Simulation summary

## Ni4B4ClF19 (C2)
DFT (r2SCAN) results
remark: not the ground state
maximum local spin moment: 1.771 Bohr magnetons

## LiMnPO4 (Cmcm)
vdW-DF2 results
remark: not the ground state
maximum local spin moment: 4.530 Bohr magnetons
experiment: LiMnPO4 (Pnma): ordered moment = 4.29 μB (for Mn)

## UO2 (Fm-3m)
DFT-PBEsol results
maximum local spin moment: 1.625 Bohr magnetons
experiment: ordered moment = 1.8 μB (fluorite, for U, 0 K)

## RbK2TeH (P4/mmm), Bi substitutional on Te (BiTe), 1 of 8 replaced
TASK results
remark: doubtful: differences from other cells or methods may come from unequal k-meshes, smearings or other settings
maximum local spin moment: 0.359 Bohr magnetons

## MoOCl3 (C2), P substitutional on O (PO), 1 of 6 replaced
r²SCAN+rVV10 results
remark: doubtful: the result may have an error that comes from the set-up or the analysis
maximum local spin moment: 0.478 Bohr magnetons

## BaVRuO6 (P312), (11-20) facet, slab thickness = 10.2 Å
HSE12 results
remark: not the ground state
maximum local spin moment: 1.249 Bohr magnetons

## Eu2PI (R-3m)
hybrid DFT (HSE06) results
maximum local spin moment: 6.913 Bohr magnetons

## beta-Co2As2O7 (C2/m), (110) facet, slab thickness = 9.9 Å
DFT-PBEsol results
maximum local spin moment: 2.526 Bohr magnetons

## Cr2InCl6 (P-31m), (11-20) facet, slab thickness = 9.3 Å
DFT-PBEsol results
maximum local spin moment: 3.202 Bohr magnetons

## RuRhCoAl (P3m1), neutral antisite Al on the Rh sublattice (AlRh), supercell size: 36 atoms
hybrid DFT (HSE06) results
maximum local spin moment: 2.413 Bohr magnetons

## Cs4RhO4 (C2/m), (010) surface, 9.9 Å film
PBEsol+SOC results
remark: doubtful
maximum local spin moment: 1.467 Bohr magnetons
magnitude of the largest atomic orbital magnetic moment: 0.061 Bohr magnetons

## SrCuNiF6 (C2), (100) facet, slab thickness = 5.4 Å
DFT-PBEsol results
maximum local spin moment: 1.641 Bohr magnetons

## Sr2FeAlO6 (P4/mmm), Zn substitutional on Al (ZnAl), 1 of 4 replaced
HSE12s results
maximum local spin moment: 3.534 Bohr magnetons

## sanguite (KCuCl3), (010) facet, slab thickness = 13.7 Å
PBEsol+D3(BJ) results
remark: not the ground state
maximum local spin moment: 0.000 Bohr magnetons

## TiVO4 (Imm2), (010) surface, 7.5 Å film
HSEsol results
maximum local spin moment: 0.835 Bohr magnetons

## AuCoF6 (P-1), 2D sheet, 2 monolayers
hybrid DFT (HSE06) results
maximum local spin moment: 3.150 Bohr magnetons

## CrBO4 (I-4)
MS1 results
maximum local spin moment: 1.022 Bohr magnetons

## Na2NiPbO4 (P2/m)
LDA+U results
maximum local spin moment: 1.678 Bohr magnetons

## Ni2FeTaO6 (R3)
r²SCAN+rVV10 results
maximum local spin moment: 3.958 Bohr magnetons

## Cs5CuBi2 (R-3m), neutral Bi-on-Cu antisite, 32-atom cell
DFT (r2SCAN) results
maximum local spin moment: 0.369 Bohr magnetons

## AgCoF4 (Cmmm), (010) facet, slab thickness = 3.6 Å
PBEsol+U results
remark: not the ground state
maximum local spin moment: 3.179 Bohr magnetons

## HfTi2VO8 (Cm)
EV93 results
maximum local spin moment: 0.976 Bohr magnetons

## Ca2CuF8 (C2/m), (100) facet, slab thickness = 8.9 Å
r²SCAN+SOC results
maximum local spin moment: 0.581 Bohr magnetons
magnitude of the largest atomic orbital magnetic moment: 0.024 Bohr magnetons

## antifluorite Li2O, Ge substitutional on O (GeO), 1 of 16 replaced
DFT (r2SCAN) results
remark: doubtful: two programs disagree under PBEsol
maximum local spin moment: 0.702 Bohr magnetons